Simulation summary

monoclinic Al4TeSe5 in C2 by HSE03 → absorption edge at α = 10 μm⁻¹ 2.889 eV, reflectance R at λ = 589 nm 31.31 %, index of refraction at 589 nm 3.539, k at 589 nm 0.080, index of refraction at 193 nm 2.347, k at 193 nm 2.814
orthorhombic Na2CuSbS4 in Amm2 by DFT (r2SCAN) → average DOS within approximately ±0.2 eV of the Fermi level 0.616 states/eV per atom
rhombohedral Sc4RuPd2Zn in R-3m by PET-OMat-S (machine-learned potential) (remark: without LO-TO splitting) → top zone-centre optical mode 244 1/cm
hexagonal Sc6MnTeSe in P-62m by MACE-MPA-0 (machine-learned potential) → lowest optical phonon frequency at Γ (imaginary shown as negative) 28.63 1/cm
orthorhombic HfTi2VO8 in C222 by DFT-LDA → magnetization M 0.08 Bohr magnetons per atom
monoclinic Zn4TeSSe2 in Cm by PET-OMat-S (machine-learned potential) → G_Hill 25.45 GPa, E_VRH 65.84 GPa, frequency of the highest optical mode at Γ in the computed cell 279.6 1/cm, E_rel (reference: Pm ordering, 62% unlike pairs) -6.615 meV/atom, polycrystalline Poisson's ratio ν (Hill average) 0.294, longitudinal wave speed cL in a polycrystal 4.183 km s⁻¹
triclinic C7H6N4Se3 in P-1, lattice parameters set to C7H6N4S3 values by rVV10 → hole eff. mass (directional harmonic avg.) 2.200 mₑ
monoclinic MgSc2Se2Te2 in C2 by PET-MAD-S 1.6 (machine-learned potential) → heat of formation -1.36 eV/atom
ZrTiPd2Si4 in Pm, +1.5% biaxial strain in the (001) plane, other dimensions held by DFT (PBEsol) → average DOS within approximately ±0.2 eV of the Fermi level 0.418 states/eV per atom, strain energy 7.131 meV/atom, direction-averaged in-plane stress σip (positive for tension) 4.936 GPa
cubic LiAg3 in Pm-3m, lattice parameters set to PtAg3 values by DFT (r2SCAN) → B0 74 GPa
triclinic C5H4P2O3Se2 in P-1 by HSE06+D3 → calculated electronic band gap 2.63 eV
C18H18Br2N2O2 in P-1 by HSE06+D3(BJ) (remark: without LO-TO splitting) → top zone-centre optical mode 3479 1/cm
orthorhombic GeH3Cl in Cmc21, pressurized to 2 GPa by MS0 → calculated lowest direct bandgap 5.471 eV
trigonal Cr2Ga2Se5 in P-3m1 by rVV10 → average DOS within approximately ±0.2 eV of the Fermi level 0.456 states/eV per atom, largest atomic spin magnetic moment 3.542 Bohr magnetons, spin-orbit-induced magnetic anisotropy energy (positive for an easy axis) 0.055 meV/atom, Ku 0.379 MJ/m³, orbital contribution to the magnetic moment of the most magnetic element 0.000 Bohr magnetons, G_Hill 18.16 GPa
zinc-blende MgSe in F-43m, shear strain of +2.25% between the [001] and [110] directions by HISS+SOC → calculated electronic band gap 3.88 eV; vs experimental value: unstrained MgSe (zincblende, F-43m): band gap = 4.0 eV
hexagonal MnSe in P63mc by hybrid DFT (HSE06) (remark: not the ground state) → calculated electronic band gap 1.73 eV; vs experimental value: MnSe (P63mc): band gap = 3.5 eV (nanostructure, optical gap)